Simulation summary

[PET-MAD-S 1.6 (machine-learned potential)] Cd3SnS3Se (P4/mmm) (remark: without LO-TO splitting): highest Γ-point phonon frequency = 212 cm^-1
[HSE06] Cs2SnF2Br2Cl2 (Fmmm, No. 69), keeping the Cs2GeF2Br2Cl2 lattice: theoretical E_g (direct) = 4.176 eV
[rev-vdW-DF2] Hf2Zr2SSe7 (P3m1, No. 156): theoretical E_g (direct) = 1.075 eV
[HSE12s] WNbV2C3 (R3m): electronic density of states near the Fermi level (within about 0.2 eV) = 0.395 states/eV per atom
[r²SCAN] AgCu5Sn2 (Pmm2): volume = 15 A^3/atom
[HSE06+D3(BJ)] Hf2PtS4Te2 (P3m1, No. 156), keeping the Hf2ZrS4Te2 lattice: electronic density of states near the Fermi level (within about 0.2 eV) = 0.084 states/eV per atom
[MACE-MPA-0 (machine-learned potential)] In4PAsSb2 (Aem2, No. 39), at 1.5 GPa: volume = 31 A^3/atom
[MACE-MPA-0 (machine-learned potential)] AcAgSO6 (P312, No. 149): formation enthalpy = -1.5 eV atom⁻¹
[AM05] MoCu8 (I4/mmm, No. 139): theoretical energy gap = 0.0 eV
[r²SCAN] Ru8GaGe2 (Immm, No. 71): B_0 = 257 GPa
[r2SCAN+rVV10] Pt3CoCu6Al2 (Cm, No. 8): magnetization M = 0.2 Bohr magnetons per atom
[MACE-MPA-0 (machine-learned potential)] WFe3 (P4/mmm, No. 123) (remark: without LO-TO splitting): highest Γ-point phonon frequency = 222 cm^-1
[r²SCAN] Al5C3N (P63mc, No. 186): volume = 11 A^3/atom; vs expt.: volume = 11.22 Å³/atom (diffraction)
[r²SCAN] HfGeO4 (I-4m2, No. 119), keeping the TiGeO4 lattice: B_0 = 298 GPa; vs expt.: HfGeO4 (I41/a): bulk modulus = 242 GPa (high-pressure angle-dispersive powder X-ray diffraction)
[MACE-MPA-0 (machine-learned potential)] RhCo2Pt2Al5 (P4/mmm): B_0 = 201 GPa
[WC] Ta4V6GeSi (P-3m1, No. 164), under biaxial strain of -1% in the (0001) plane: electronic density of states near the Fermi level (within about 0.4 eV) = 1.015 states/eV per atom
[DD-r2SCANH] C6Al2Cl10N2S4 (P-1), at 0.5 GPa: theoretical E_g (direct) = 2.434 eV
[PBEsol] K2AgMnBr6 (C2/m, No. 12), FM spin arrangement: volume = 28 A^3/atom
[HSE06] Mn4FePtNi4 (P4mm, No. 99), under biaxial strain of -0.8% in the (001) plane: theoretical energy gap = 0.0 eV
[r²SCAN] InAl5P3Sb3 (P3m1, No. 156), under biaxial strain of +1.6% in the (0001) plane: a-axis length = 4.215 Å, unit-cell parameter c = 20.42 Å, volumetric mass density = 3.740 g/cc, average nearest-neighbor distance ⟨d_NN⟩ = 2.502 Å, shortest In–neighbor distance in the first coordination shell = 2.555 Å, maximum distance from In to its first-shell neighbors = 2.721 Å
[MACE-MPA-0 (machine-learned potential)] Ni5Pd2Zn (I4/mmm): volume = 12 A^3/atom
[MACE-MPA-0 (machine-learned potential)] V3In (P4/mmm), on the lattice of Nb3In: B_0 = 13 GPa
[LDA] Ni5Mn2Sb (I4/mmm, No. 139): electronic density of states near the Fermi level (within about 0.2 eV) = 0.695 states/eV per atom, maximum spin magnetic moment on a single atom = 2.897 μ_B
[r²SCAN] Zr4Ir2Co (R-3m, No. 166): formation enthalpy = -0.7 eV atom⁻¹